DFT results

PET-OMat-S (machine-learned potential) predicts that germanium-I has a cell volume per atom of 24.0 Å3/atom. As measured, it has a volume of 22.63 Å³/atom (diffraction).